Calculated properties

Compound	Space group	Case	expt.	Functional	Remark	Result
orthorhombic TaVSe4	Cmmm	-	-	GGA-PBE	-	ΔEf -0.59 eV/atom
orthorhombic PdCoFe2	Cmcm	-	-	GGA-PBEsol	-	D(E) averaged from about 0.2 eV below to about 0.2 eV above EF 0.736 states/eV per atom; spin polarization ratio near the Fermi energy -56.74 %; largest local magnetic moment (spin contribution) 2.686 Bohr magnetons
orthorhombic CaSO3	Pnma	-	CaSO3 (phase not stated): formation enthalpy -1156 kJ/mol (298 K)	RPBE	doubtful: it includes the strain energy of another functional's geometry	ΔEf -1.91 eV/atom
Sc2Ge2Te5	P-3m1	neutral Sc vacancy, 36-atom cell, from the pure elements	-	rev-vdW-DF2	-	E_f 4.25 eV
trigonal AlGaN2	P3m1	neutral interstitial gallium (Ga(i)), 36 atoms per supercell, pure elements as reference	-	DFT-LDA	doubtful: it includes the strain energy of another functional's geometry	E_f 7.99 eV
monoclinic Ti2FeS4(001)	C2/m	10.1 Å thick	-	vdW-DF-C09	-	vacuum work function 4.98 eV
orthorhombic PtSi(010)	Pnma	5.4 Å thick	PtSi (Pnma): work function 4.97 eV	GGA-PBEsol	-	vacuum work function 4.86 eV
cubic HgPdMgLi(110)	F-43m	4.6 Å thick	-	GGA-PBEsol	-	D(E) averaged from about 0.2 eV below to about 0.2 eV above EF 0.319 states/eV per atom
orthorhombic RhRu2	Cmcm	-	-	GGA-PBE	doubtful: it includes the strain energy of another functional's geometry	ΔEf 0.01 eV/atom
hexagonal GaRu3	P6_3/mmc	-	-	RPBE	-	net spin moment 0.20 μ_B/atom
monoclinic MoTiSi4(001)	P2/c	5.9 Å thick	-	DFT-LDA	-	D(E) averaged from about 0.2 eV below to about 0.2 eV above EF 0.572 states/eV per atom
rhombohedral Si2CGe(11-20)	R3m	3.4 Å thick	-	GGA-PBEsol	-	conduction band minimum below the vacuum level 4.23 eV
monoclinic Zr2HgCdP3Cl3	Cm	-	-	PBE+D3(BJ)	-	mean atomic volume 22.6 Å³/atom
cubic Ac	Fm-3m	-	-	PET-OMat-S (machine-learned potential)	-	incompressibility 21 GPa
hexagonal VGaC2(11-20)	P6_3mc	8.2 Å thick	-	GGA-PBEsol	-	mean nearest-neighbor separation 1.880 Å; film thickness t from the outermost nuclear positions 6.571 Å; minimum interatomic distance 1.767 Å
monoclinic Te11Se	C2	-	-	PBE+D3(BJ)	-	enthalpy of mixing ΔH_mix with respect to pure P3121 tellurium and P3121 selenium -0.624 meV atom⁻¹
trigonal Sn3RbCs2I9	P-3m1	-	-	GGA-PBE	-	ΔEf -1.06 eV/atom
monoclinic Sc3B2Al3N8	Pm	-	-	WC	-	hole eff. mass (directional harmonic avg.) 1.449 m_0
TiNbRu4Al2	R-3m	Ge substituting for Al, 1 in 8	-	r²SCAN	doubtful	D(E) averaged from about 0.4 eV below to about 0.4 eV above EF 0.361 states/eV per atom
CdMnTe2	P3m1	(11-20) surface, 4.5 Å film	bulk CdMnTe2 (alloy, F-43m): band gap 2.1 eV (293 K, optical absorption edge)	GGA-PBE	not the ground state	calculated VBM–CBM gap 0.96 eV
trigonal GaIn2P3(11-20)	P3m1	4.1 Å thick	-	HSE06@PBE	-	calculated VBM–CBM gap 2.48 eV
orthorhombic LaSO(110)	Cmce	5.4 Å thick	-	GGA-PBE	-	calculated minimum vertical band gap 2.155 eV
monoclinic SnHfO4	P2_1/c	-	-	PBE0@PBE	-	calculated VBM–CBM gap 5.14 eV
trigonal TiO2	P3_221	-	-	GGA-PBEsol	doubtful	mean nearest-neighbor separation 1.808 Å
trigonal MoN	P3m1	neutral interstitial nitrogen (N(i)), 36 atoms/cell	-	DFT-LDA	-	D(E) averaged from about 0.4 eV below to about 0.4 eV above EF 0.498 states/eV per atom
RbSn3	P63/mmc	(0001) surface, 10.7 Å film	-	vdW-DF-cx	-	conduction band minimum below the vacuum level 3.05 eV
trigonal Zn4GeSiO8	P3m1	nitrogen substitutional on oxygen (NO) (site 3 of 4), 1 out of 16	-	PBEsol+U	-	M_tot per cell 0.999 Bohr magnetons; largest local magnetic moment (spin contribution) 0.377 Bohr magnetons
θ-Al2Cu	I4/mcm	(101) surface, 3.8 Å film	-	PET-OMAD-S (machine-learned potential)	-	surface energy 1.28 J/m^2
rhombohedral Al2Ga2InSb5(11-20)	R3m	8.9 Å thick	-	HSEsol	-	conduction band minimum below the vacuum level 3.84 eV
orthorhombic AlMo3	Immm	-	-	SevenNet-l3i5 (machine-learned potential)	-	isotropic shear modulus μ (Hill approximation) 51.34 GPa; Young's modulus (Voigt–Reuss–Hill average) 142.7 GPa; Voigt-Reuss-Hill Poisson ratio ν_VRH 0.389; longitudinal sound velocity vl (polycrystalline) 5.814 km/s; transverse wave speed cT in a polycrystalline solid 2.476 km/s; elastic-constant Debye temperature TD 333.4 K
NbWTi2O8	Cm	-	-	rSCAN	-	calculated VBM–CBM gap 0.00 eV
tetragonal GaZr2	I4/mcm	-	-	GGA-PBE	-	D(E) averaged from about 0.4 eV below to about 0.4 eV above EF 1.024 states/eV per atom